Calculated properties

formula	symmetry	case	observed	method	remark	result
Li1 Na1 Nb1 O6 Ta1	R3, #146	+0.75% biaxial strain in the (0001) plane	-	vdW-DF-cx	-	theoretical band gap 2.99 eV
Ga1 In3 N4	C2/m, #12	+1.6% biaxial strain in the (001) plane	-	DFT-PBEsol	doubtful: the gap is so narrow that the bands may be crossed or inverted	theoretical smallest direct gap 0.761 eV
rutile GeO2	-	-1% biaxial strain in the (001) plane	unstrained GeO2 (rutile, P42/mnm): band gap = 4.68 eV (10 K, optical absorption)	revTPSS	-	theoretical smallest direct gap 1.981 eV
Co2 Ni2 Pd1 Pt1	P3m1, #156	+1.6% uniaxial strain along [0001]	-	PBE+rVV10L	-	net magnetic moment 0.91 μB/atom
LiGaO2	P4mm	-	LiGaO2 (Pna21): volume = 10.75 Å³/atom (diffraction)	optB86b-vdW+U	-	volume 13.1 Å³/atom
S1 Sr1	Fm-3m, #225	on the lattice of SrSe	unstrained S1 Sr1 (Fm-3m): band gap = 4.1 eV (298 K)	GW (G0W0@PBE)	-	theoretical band gap 4.21 eV
O8 P2 Zn3	C2/c, #15	+2.4% uniaxial strain along [001], other dimensions held	-	MACE-MPA-0 (machine-learned potential)	-	energy relative to the unstrained cell 1.378 meV/atom; uniaxial stress, positive in tension 1.375 GPa
Bi1 Pt1 Y1	P42/mmc, #131	-	-	SevenNet-0 (machine-learned potential)	-	shear modulus (Hill average) 21.37 GPa; Young's modulus (Hill average) 59.52 GPa; elastic constant C11 108.6 GPa; elastic constant C12 86.36 GPa; elastic constant C13 75.09 GPa; elastic constant C33 145.0 GPa